[vdW-DF-C09] NbSe₂ (No. 194), Mn substitutional on Nb (site 2 of 2), site fraction 1/12 (remark: doubtful: it includes the strain energy of another functional's geometry): substitution energy E_sub = 1.52 eV
[PET-OMat-S (machine-learned potential)] Ga₄NP₂As (No. 156): average volume per atom = 19.2 Å^3/atom
[PBEsol] LaPtAuAl₅ (No. 44), Lu substitutional on La, site fraction 1/4: substitution energy E_sub = 0.88 eV
[r2SCAN] Mn₃FeP₂ (No. 6), Cr substitutional on Fe, site fraction 1/4 (remark: doubtful): density of states within about 0.4 eV of the Fermi energy = 0.535 states/eV per atom, near-EF spin polarization = -1.81 %, net spin magnetization integrated over the cell = 0.777 Bohr magnetons, maximum spin magnetic moment on a single atom = 3.604 Bohr magnetons
[PBEsol] Sr₂Au₃Al₆ (101̄0) surface (No. 189), 13.7 Å thin film (remark: doubtful): density of states within about 0.2 eV of the Fermi energy = 0.495 states/eV per atom
[r2SCAN+D3(BJ)] 3C-SiC (No. 216), Au substitutional on Si, site fraction 1/27 (remark: doubtful): net spin magnetization integrated over the cell = 0.185 Bohr magnetons, maximum spin magnetic moment on a single atom = 0.023 Bohr magnetons
[r2SCAN+rVV10] SnSb₂Te₄ (No. 166), Mn substitutional on Sn, site fraction 1/4: a-axis lattice constant = 4.318 Å, unit-cell parameter c = 41.68 Å, mean dopant–neighbour distance over the 6 closest atoms = 2.948 Å, relative change in volume per atom = -1.636 %
[PBEsol] TaPt₃ (No. 59): average volume per atom = 15.4 Å^3/atom; vs experiment: volume 15.39 Å³/atom (diffraction)